DFT results

Q: What does GGA-PBEsol give for monoclinic ordered Hf0.5Ti0.5N(010) [No. 12] (slab thickness = 13.9 Å)?
A: The work function φ is 3.2 eV.

Task: estimate the GGA-PBE result for orthorhombic CdHgTe3Zn [No. 44].
Answer: V/N 34 Å^3/atom

Q: What does GGA-PBE give for a neutral lead vacancy in matlockite (ClFPb) (24-atom supercell)?
A: The average displacement of first-nearest-neighbor atoms away from the defect site is 0.260 angstrom and the greatest distance moved by any host atom is 0.466 angstrom.

Q: What does LDA+SOC give for a two-dimensional crystal of rhombohedral GeSbScTe4 [No. 160] (1-layer slab) (remark: doubtful)?
A: The electron affinity χ is 4.8 eV.

Q: What does PBEsol+D3 give for orthorhombic AsGaIn2P2(010) [No. 44] (slab thickness = 8.3 Å)?
A: The VBM depth below vacuum is 5.1 eV.

Q: What does PBE+D3 give for a neutral selenium interstitial in trigonal Se [No. 152] (27-atom supercell, referenced to the pure elements) (remark: doubtful: it includes the strain energy of another functional's geometry)?
A: The defect formation enthalpy ΔHf is 1.5 eV.

Task: estimate the DFT-LDA result for cubic ordered Sc0.25Al0.75N [No. 221].
Answer: Debye temperature (elastic) 1103 K

Task: estimate the GGA-PBEsol result for a neutral cobalt-on-tantalum antisite defect in trirutile CoO6Ta2 (36-atom supercell, referenced to the pure elements).
Answer: defect formation enthalpy ΔHf 7.2 eV

Task: estimate the GGA-PBEsol result for orthorhombic ordered CdS0.5Se0.5 [No. 31].
Answer: formation energy from the elements -0.6 eV/atom

Q: What does EAM (force field) give for fcc Co(111) (slab thickness = 4.0 Å)?
A: The surface energy γ is 3.1 J m-2.
Experimentally, Co (Fm-3m) has a mean surface energy of 2.282 J/m² (high temperature, near melting point).

Task: estimate the r²SCAN result for Sc substituting for Ti in a sheet of TiSe2 (14.3% Sc).
Answer: vertical distance between the top and bottom atoms 3.116 angstrom, average nearest-neighbor distance at the 6-coordinate dopant site 2.671 angstrom and relative variation of the area per atom 1.202 %

Task: estimate the WC result for orthorhombic ordered NiSn0.25Si0.75 [No. 25].
Answer: V/N 13 Å^3/atom

Task: estimate the GGA-PBE result for trigonal AlBN2(11-20) [No. 156] (slab thickness = 12.8 Å).
Answer: electron affinity χ 2.6 eV

Task: estimate the r²SCAN result for cubic Na3S4Sb(001) [No. 217] (slab thickness = 14.2 Å).
Answer: electron affinity χ 3.9 eV

Task: estimate the PBE+D3(BJ) result for tetragonal ordered In0.5Ga0.5Bi(001) [No. 115] (slab thickness = 4.8 Å).
Answer: work function φ 4.6 eV

Q: What does GGA-PBEsol give for cubic NiSiV(110) [No. 216] (slab thickness = 7.7 Å)?
A: The electron affinity χ is 4.9 eV.

Task: estimate the WC result for a neutral F interstitial in SnSi4C5 [P3m1] (30-atom cell) (remark: doubtful).
Answer: net spin magnetization integrated over the cell 0.001 Bohr magnetons and maximum local spin moment 0.000 Bohr magnetons

Task: estimate the SevenNet-l3i5 (machine-learned potential) result for tetragonal FeRuV2 [No. 123].
Answer: lowest zone-center optical phonon frequency (negative if imaginary) 62.47 cm-1

Q: What does GGA-PBEsol give for tetragonal Cu2Sb [No. 129]?
A: The N(E) within ~0.4 eV of EF is 0.293 states/eV per atom.

Q: What does MACE-MPA-0 (machine-learned potential) give for rhombohedral BiO3Ru [No. 161]?
A: The C44 is 48.16 GPa.

Task: estimate the PBE0@PBE result for a two-dimensional crystal of monoclinic ordered W0.5Mo0.5O3 [No. 6] (2-layer slab).
Answer: theoretical bandgap 2.9 eV

Q: What does SevenNet-l3i5 (machine-learned potential) give for trigonal CaCd2P2(11-20) [No. 164] (slab thickness = 8.5 Å)?
A: The surface energy γ is 0.6 J m-2.

Task: estimate the PET-OMAD-S (machine-learned potential) result for AuCuSn2 [P312].
Answer: V/N 20 Å^3/atom

Task: estimate the PBE+D3(BJ) result for a neutral fluorine vacancy (1-fold site) in tetragonal BiF5 [No. 87] (24-atom cell, Bi-rich growth conditions).
Answer: defect formation enthalpy ΔHf -0.7 eV

Task: estimate the HSE06@PBE result for cassiterite (O2Sn).
Answer: theoretical Eg^dir 2.344 eV
In the lab, it shows a band gap of 3.6 eV (tetragonal).

Task: estimate the r²SCAN result for trigonal AsCd2Cl(11-20) [No. 156] (slab thickness = 4.4 Å).
Answer: VBM depth below vacuum 5.7 eV

Q: What does MACE-MPA-0+D3(BJ) (machine-learned potential) give for trigonal HgS2SeZn2 [No. 156]?
A: The shear modulus (VRH average) is 14.58 GPa, the E_VRH is 40.60 GPa, the C11 is 82.77 GPa, the C12 is 48.76 GPa, the C13 is 45.64 GPa and the C33 is 125.2 GPa.

Q: What does DFT-LDA give for the (001) surface of AuZr2 [I4/mmm] (22.8 Å film)?
A: The N(E) within ~0.2 eV of EF is 0.892 states/eV per atom.

Q: What does WC give for a two-dimensional crystal of ReS5SeW2 (remark: doubtful)?
A: The work function φ is 4.0 eV.

Q: What does PBE+D3(BJ) give for a two-dimensional crystal of monoclinic BiSb3Te6 [No. 8] (2-layer slab)?
A: The theoretical bandgap is 0.4 eV.
In experiments on bulk BiSb3Te6 (alloy, R-3m), the band gap is 0.17 eV (FTIR absorption edge).

Q: What does r²SCAN give for substitutional boron on the silicon site (site 3 of 4) in monoclinic C5GeSi4Sn2 [No. 8] (dopant: B, 12.5%)?
A: The N(E) within ~0.4 eV of EF is 0.054 states/eV per atom.

Q: What does r²SCAN+D3(BJ)-ATM give for tetragonal IrLaP(110) [No. 109] (slab thickness = 4.4 Å)?
A: The N(E) within ~0.2 eV of EF is 0.580 states/eV per atom.